Simulation summary

| compound | space group | system | method | remark | result | experiment |
|---|---|---|---|---|---|---|
| Mn2Au3 | I4/mmm | +3% biaxial strain in the (001) plane, other dimensions held | TM | - | magnetic moment 1.66 Bohr magnetons per atom | - |
| NbO | Pm-3m | +1.5% [111] uniaxial strain | MN12-SX | - | computed VBM–CBM gap 0.00 eV | unstrained NbO (NaCl type, Pm-3m): band gap = 0 eV (a metal, no gap) |
| NbS$_{2}$ | Pa-3 | - | PET-OMAD-S (machine-learned potential) | doubtful: it includes the strain energy of another functional's geometry | ΔE$_{f}$ -0.69 eV/atom | NbS2 (phase not stated): formation enthalpy = -356 kJ/mol (298.15 K) |
| HfLi$_{2}$Br$_{6}$ | P-31m | - | vdW-DF | - | C$_{33}$ 20.04 GPa; C$_{44}$ 3.37 GPa; polycrystalline Poisson's ratio ν (Hill average) 0.268 | - |
| SnCdO$_{3}$ | R-3c | (0001) plane strained biaxially by +1% | LDA | - | computed smallest direct gap 0.558 eV | unstrained SnCdO3 (Pnma): optical gap = 3.0 eV (at an unstated temperature) |
| HgCa$_{2}$O$_{2}$I$_{2}$ | C2/m | in the unit cell of Ca$_{2}$HgO$_{2}$Br$_{2}$ | DD-RSH-CAM | - | computed VBM–CBM gap 3.94 eV | - |
| Bi$_{2}$LaO$_{4}$Cl | P4/mmm | - | PBEsol | - | ΔE$_{f}$ -2.05 eV/atom | - |
| Mo$_{3}$Ta$_{4}$ | C2/m | (001) plane strained biaxially by -1% | r2SCAN | - | a 10.23 Å; cell parameter along the b axis 3.193 Å; c-axis length 7.242 Å; theoretical density 14.33 g/cm^3; mean nearest-neighbour distance 2.737 Å; shortest Mo nearest-neighbour distance 2.706 Å | - |